Calculations on rock-salt NaF (+1% strain applied along the [110] axis) with MACE-MPA-0 (machine-learned potential) (remark: without LO-TO splitting) yield a highest zone-center phonon of 208 cm⁻¹. In experiments on unstrained NaF (Fm-3m), the highest zone-centre phonon is 250.5 cm⁻¹.

Calculations on tetragonal ordered Mg<sub>0.5</sub>Cd<sub>0.25</sub>Zn<sub>0.25</sub>O (space group P4mm, no. 99) (uniaxial ε_[110] = +1.6%, ε<sub>⊥</sub> = 0) with GGA-PBEsol (remark: without LO-TO splitting) yield a highest zone-center phonon of 561 cm⁻¹.

With GGA-PBEsol, we obtain for tetragonal ordered RbIn<sub>0.5</sub>Ga<sub>0.5</sub>Se<sub>2</sub> (space group I-42m, no. 121) (remark: without LO-TO splitting) a highest zone-center phonon of 248 cm⁻¹.

Calculations on trigonal LaAlP<sub>2</sub> (space group P3m1, no. 156) with GGA-PBE (remark: without LO-TO splitting) yield a highest zone-center phonon of 402 cm⁻¹.

With GGA-PBE, we obtain for monoclinic Al<sub>6</sub>P<sub>2</sub>As<sub>3</sub>Sb (space group Cm, no. 8) (+0.8% strain applied along the [001] axis) (remark: without LO-TO splitting) a highest zone-center phonon of 391 cm⁻¹.

Calculations on monoclinic AuCoIn<sub>2</sub>Sn<sub>6</sub> (space group C2, no. 5) with PET-OMat-S (machine-learned potential) (remark: without LO-TO splitting) yield a highest zone-center phonon of 190 cm⁻¹.

With GGA-PBEsol, we obtain for cubic PbSrHfZrO<sub>6</sub> (space group F-43m, no. 216) (remark: without LO-TO splitting) a highest zone-center phonon of 855 cm⁻¹.

Calculations on HfZr3O8 (space group I-42m) with GGA-PBEsol (remark: without LO-TO splitting) yield a highest zone-center phonon of 691 cm⁻¹.

Calculations on orthorhombic ordered PbMnP<sub>0.5</sub>As<sub>0.5</sub> (space group Pmm2, no. 25) with MACE-MPA-0 (machine-learned potential) (remark: doubtful: it relaxed to a cell whose proportions differ from the given one's by over 8%; without LO-TO splitting) yield a highest zone-center phonon of 293 cm⁻¹.

Calculations on trigonal AgNaClBr (space group P3m1, no. 156) with PET-OMat-S (machine-learned potential) (remark: without LO-TO splitting) yield a highest zone-center phonon of 190 cm⁻¹.

With GGA-PBE, we obtain for tetragonal In (space group I4<sub>1</sub>/amd, no. 141) (remark: without LO-TO splitting) a highest zone-center phonon of 109 cm⁻¹.

Calculations on HfNiSi4 (space group R-3m) with MACE-MPA-0 (machine-learned potential) (remark: without LO-TO splitting) yield a highest zone-center phonon of 375 cm⁻¹.

With r²SCAN, we obtain for Tm (space group P63/mmc) (remark: without LO-TO splitting) a highest zone-center phonon of 85 cm⁻¹.

With GGA-PBEsol, we obtain for tetragonal ThNi<sub>2</sub>Ge<sub>2</sub> (space group I4/mmm, no. 139) (ε<sub>biax</sub> = +1.5% in the (001) plane) (remark: without LO-TO splitting) a highest zone-center phonon of 249 cm⁻¹.

With GGA-PBEsol, we obtain for MgZnO2 (space group I41/amd) (-0.5% uniaxial strain along [100]) (remark: without LO-TO splitting) a highest zone-center phonon of 490 cm⁻¹.

Calculations on monoclinic IrNi<sub>3</sub>GeSi<sub>3</sub> (space group Pm, no. 6) with PET-OMat-S (machine-learned potential) (remark: without LO-TO splitting) yield a highest zone-center phonon of 409 cm⁻¹.

With MACE-MPA-0 (machine-learned potential), we obtain for cubic NiAs<sub>2</sub> (space group Fm-3m, no. 225) (uniaxial ε_[110] = +1.5%, ε<sub>⊥</sub> = 0) (remark: without LO-TO splitting) a highest zone-center phonon of 136 cm⁻¹.

Calculations on trigonal PbZnSSe (space group P3m1, no. 156) with GGA-PBE (remark: without LO-TO splitting) yield a highest zone-center phonon of 278 cm⁻¹.

Calculations on SrAu5 (space group P6/mmm) (+1.5% uniaxial strain along [0001]) with PET-OMat-S (machine-learned potential) (remark: without LO-TO splitting) yield a highest zone-center phonon of 163 cm⁻¹.

Calculations on rhombohedral CsICl<sub>2</sub> (space group R-3m, no. 166) with DFT-LDA (remark: without LO-TO splitting) yield a highest zone-center phonon of 271 cm⁻¹.

Calculations on trigonal ordered HgS<sub>0.5</sub>Te<sub>0.5</sub> (space group P3m1, no. 156) with Stillinger-Weber (force field) (remark: without LO-TO splitting) yield a highest zone-center phonon of 329 cm⁻¹.

Calculations on Mg3CuO4 (space group Pm-3m) with SevenNet-0 (machine-learned potential) (remark: without LO-TO splitting) yield a highest zone-center phonon of 461 cm⁻¹.

With MACE-MPA-0 (machine-learned potential), we obtain for monoclinic ordered Hf<sub>0.5</sub>Zr<sub>0.5</sub>GeO<sub>4</sub> (space group Pm, no. 6) (remark: without LO-TO splitting) a highest zone-center phonon of 792 cm⁻¹.

Calculations on a free-standing 2D crystal of Hf<sub>3</sub>S<sub>5</sub>Se (biaxial in-plane strain ε = +1.5%) with r²SCAN (remark: without LO-TO splitting) yield a highest zone-center phonon of 315 cm⁻¹.